First-principles data

## C8H12O4 (space group P-1), at 6 GPa
HSE06+D3(BJ) results
volume: 6.6 Å³/atom
experiment: C8H12O4 (P-1) at ambient pressure: volume 8.83 Å³/atom (296 K, diffraction)

## FeSc2Mg (space group P4/mmm), (001) biaxial strain, ε = -2%
HSE12 results
energy relative to the unstrained cell: 8.829 meV/atom
mean in-plane stress, positive in tension: -3.652 GPa

## RuCr2TiC2 (space group P63/mmc)
HSE results
remark: doubtful: the cells may be in different spin or electronic states, so their differences needn't come from the stated change
volume: 10.2 Å³/atom

## LiAlO2 (lithium aluminate) (space group P63/mmc)
CHGNet 0.3.0 (machine-learned potential) results
volume: 10.1 Å³/atom
experiment: LiAlO2 (P41212): volume 10.43 Å³/atom (345 K, diffraction)

## CoPtMnGe (space group F-43m)
HSE results
volume: 14.0 Å³/atom

## AlB2-type tantalum diboride (space group P6/mmm), in the MoB2 lattice
GGA-PBEsol results
theoretical band gap: 0.00 eV
experiment: unstrained TaB2 (P6/mmm): band gap 0 eV (metallic, no gap)

## C16H16N2Te4 (space group P-1)
rVV10 results
formation energy: 0.07 eV/atom

## Pb2SrBa3O6 (space group P-3m1)
r²SCAN results
remark: doubtful
hole mass (harmonic mean over directions): 7.062 m_e

## AlBi3Mo4N12 (space group C2)
PET-OMAD-S (machine-learned potential) results
volume: 14.2 Å³/atom

## Bi2FeO6 (space group Pnnm), external pressure of 5 GPa
PBEsol+DMFT results
theoretical band gap: 0.00 eV

## HgSnSeTe (space group P63mc)
LDA results
onset of strong absorption (10 per μm): 1.341 eV
reflectance at 589 nm: 39.22 %
refractive index at 589 nm: 3.823
extinction coefficient at 589 nm: 1.378
refractive index at 193 nm: 1.213
extinction coefficient at 193 nm: 1.899

## C4F12O5Sb2 (space group C2/c), external pressure of 2 GPa
HSE06+D3(BJ) results
lowest optical phonon at the zone centre (negative if imaginary): 35.07 cm⁻¹